| Crystal | Symmetry | System | Theory | Remark | Result | measured |
|---|---|---|---|---|---|---|
| MoMn5Ir2 | Amm2 | +1.6% biaxial strain in the (010) plane | PBEsol | - | lattice parameter along the a axis 4.158 angstrom; unit-cell edge length b 5.163 angstrom; unit cell dimension c 9.140 angstrom; theoretical density 12.78 g cm⁻³; average nearest-neighbor distance ⟨dNN⟩ 2.475 angstrom; minimum first-shell distance around Mn 2.430 angstrom | - |
| In2GaP3 | I-4m2, No. 119 | - | SevenNet-0 (machine-learned potential) | without LO-TO splitting | highest-frequency Γ mode without LO–TO splitting 324 cm^-1 | - |
| Cd6S3Se2Te | Cm, No. 8 | - | Stillinger-Weber (force field) | - | cell volume per atom 27.2 Å^3/atom | - |
| CdMnSe2 | Pm, No. 6 | (100)-plane biaxial strain: +3% | r2SCAN | - | maximum first-shell bond length around cadmium 2.697 angstrom; lattice strain perpendicular to the (100) planes -2.693 % | - |
| BN | F-43m | - | SCAN | - | cell volume per atom 5.9 Å^3/atom | volume = 5.91 Å³/atom (diffraction) |
| Ti3Al5 | Pmmm, No. 47 | under uniaxial strain of -1% in the [100] direction | SevenNet-l3i5 (machine-learned potential) | - | cell volume per atom 16.0 Å^3/atom | - |
| TaVO5 | Pnma, No. 62 | (001)-plane biaxial strain: -3.6% | PBEsol | - | cell volume per atom 16.0 Å^3/atom | unstrained TaVO5 (Pnma): volume = 16.19 Å³/atom (diffraction) |
| In3Ge | Fm-3m, No. 225 | - | MACE-MPA-0 (machine-learned potential) | - | cell volume per atom 25.2 Å^3/atom | - |
| Cu6MnO4 | P42/nmc, No. 137 | - | r2SCAN | - | maximum local spin moment 4.450 μB | - |
| InTe | - | isolated sheet | PBE+D4 | - | electron affinity 4.04 eV | - |
| Pb2ZrTiO6 | P4/mmm, No. 123 | - | PBEsol | - | direction-averaged hole mass mh (harmonic mean) 0.431 m₀; isotropic shear modulus μ (Hill approximation) 89.30 GPa; Young's modulus (Voigt–Reuss–Hill average) 229.7 GPa; C11 297.6 GPa; C12 136.8 GPa | PbZr0.5Ti0.5O3 (alloy): shear modulus = 30 GPa (ceramic, sample possibly porous) |
| GeO2 | I41/amd, No. 141 | - | LAK | doubtful: it includes the strain energy of another functional's geometry | formation energy from the elements -1.79 eV per atom | GeO2 (phase not stated): formation enthalpy = -131.7 kcal/mol (298 K) |
| WC-type NbN | - | at 12 gigapascals | PBEsol | - | DOS within ~0.2 eV of EF 0.118 states/eV per atom | - |
| C11b MoSi2 | - | - | PBEsol | doubtful: it includes the strain energy of another functional's geometry | E − E(P6222) -27.76 meV per atom | - |
| RuIrGeSi | Pmn21, No. 31 | - | SevenNet-0 (machine-learned potential) | - | incompressibility 167 GPa | - |
| δ-HfN | - | (001)-plane biaxial strain: -1.5% | PET-OMat-S (machine-learned potential) | - | energy difference ΔE with respect to the unstrained lattice 10.06 meV per atom; average in-plane normal stress (+ tensile, − compressive) -9.613 GPa | - |